Simulation summary

GGA-PBE run on hexagonal ZrTiInN(11-20) (P-6m2, #187), film thickness 8.0 Å finished: calculated energy band gap = 0.00 eV
GGA-PBEsol run on Ir(001), film thickness 5.8 Å finished: calculated energy band gap = 0.00 eV; vs lab value: bulk Ir (Fm-3m): band gap 0 eV (a metal, no gap)
r²SCAN+D3(BJ) run on monoclinic Sb4Se3Te3 (Pm, #6) finished: calculated energy band gap = 0.60 eV; vs lab value: Sb2Se1.5Te1.5 (alloy): optical gap 0.09 eV (optical properties)
GGA-PBE run on Co2Ge (Pnma) finished: calculated energy band gap = 0.00 eV; vs lab value: Co2Ge (hexagonal, P63/mmc): band gap 0 eV (metallic, no gap)
B3LYP run on hexagonal YH3O3 finished: calculated energy band gap = 6.07 eV
HSE run on Sr3CaCd4Br16, two-dimensional crystal finished: calculated energy band gap = 4.45 eV
HSE run on monoclinic Al4P3As(010) (Cm, #8), film thickness 5.9 Å finished: calculated energy band gap = 0.99 eV
DFT-LDA run on rocksalt AlN(001), film thickness 14.2 Å finished: calculated energy band gap = 3.47 eV; vs lab value: bulk AlN (2H, P63mc): band gap 6.2 eV (direct)
DFT-LDA run on HfSbCl (P3m1), sheet, 2 layers finished: calculated energy band gap = 0.00 eV
DFT-LDA run on V2Cl (C222), (001) surface, 5.7 Å film finished: calculated energy band gap = 0.00 eV
HSE06@PBE run on orthorhombic CaCl2(010) (Pnnm, #58), film thickness 9.6 Å finished: calculated energy band gap = 6.75 eV; vs lab value: bulk CaCl2 (Pnnm): band gap 10.5 eV (single crystal, XPS and quantum yield)
r²SCAN run on D019 Mg3Cd(0001), film thickness 10.1 Å finished: calculated energy band gap = 0.00 eV
HSE06@PBE run on trigonal InGaAl2N4(11-20) (P3m1, #156), film thickness 8.1 Å finished: calculated energy band gap = 2.29 eV
GW (G0W0@PBE) run on cubic LiH (Fm-3m, #225) finished: calculated energy band gap = 4.52 eV
GGA-PBE run on hexagonal V2CrTa3C6 (P-6, #174) finished: calculated energy band gap = 0.00 eV
HSE06@PBE run on tetragonal BeSnP2 (I-42d, #122) finished: calculated energy band gap = 1.53 eV